According to r2SCAN+rVV10, SnGeAsP (space group P3m1, #156) has a shear modulus of elasticity of 32.7 GPa, a tensile modulus of 79.3 GPa, a Poisson's coefficient ν of 0.21, a volumetric mass density of 5.19 g/cm³, a bulk modulus under hydrostatic loading of 43.2 GPa and a universal anisotropy index A^U of 1.0.

At the DFT-r2SCAN level, Sc2VIr5B2 (space group P4/mbm) shows a volume of 13 Å³ per atom. Experimentally, it has a volume of 13.45 Å³/atom (diffraction).

According to r2SCAN+U+rVV10, K₃MnCl₆ (space group P2₁/c, #14) has a mean Mn spin magnetic moment including the spin polarization it induces of 4 μ_B.

According to r2SCAN+rVV10, C₂H₂Cl₂Cu₂N₃ (space group Pnna, #52) has a shear modulus of elasticity of 7.6 GPa, a tensile modulus of 21.1 GPa, a Poisson's coefficient ν of 0.40, a volumetric mass density of 3.12 g/cm³, a bulk modulus under hydrostatic loading of 34.4 GPa and a universal anisotropy index A^U of 4.2.

At the r2SCAN+rVV10 level, C₁₁H₁₃Cl₂N₃OPt (space group P-1, #2) shows an average electron effective mass of 6.20 m0.

At the DFT-r2SCAN level, Mg₂Pt₃CuSi₄ (space group P-4m2, #115) shows a density of states at the Fermi level with spin-orbit coupling of 0.41 per eV per atom and an E_coh (SOC) of 4.66 eV/atom.

According to r2SCAN shifted to the HSE06 gap+SOC, Li₄RaBi₂ (space group R-3m, #166) has a n_∞ of 3.31, a high-frequency relative permittivity of 10.9, a n at 589 nm of 3.60, a long-wavelength birefringence of 0.253, a 589 nm birefringence of 0.293 and an energy at which direct absorption first reaches 1 per micrometre of 0.70 eV.

At the DFT-r2SCAN level, Hf₃InC (space group Cmcm, #63) shows a free-carrier plasma energy without interband screening of 4.04 eV, a lowest unscreened intraband plasma energy over electric-field directions of 2.46 eV, a lowest plasmon energy of 16.55 eV, a solar absorptivity of the opaque material of 51 %, a fraction of daylight transmitted by a 10-nm-thick film of 27 % and a width of the hyperbolic region of 0.03 eV.

According to DFT-r2SCAN, Sc₅NiRh₄ (space group P4/mmm, #123) has an incompressibility of 142 GPa.

At the DFT-r2SCAN level, FePt₄ (space group C2, #5) shows a mean Fe Bader volume of 9.8 Å³ and a mean Pt Bader volume of 16.2 Å³.

According to DFT-r2SCAN, YRu₂GeP (space group I4mm, #107) has a ΔE_f of -1.0 eV/atom.

According to DFT-r2SCAN, ScRuGa₅ (space group P4/mmm, #123) has a ρλ along the worst axis of 17.3 ×10⁻¹⁶ Ω m².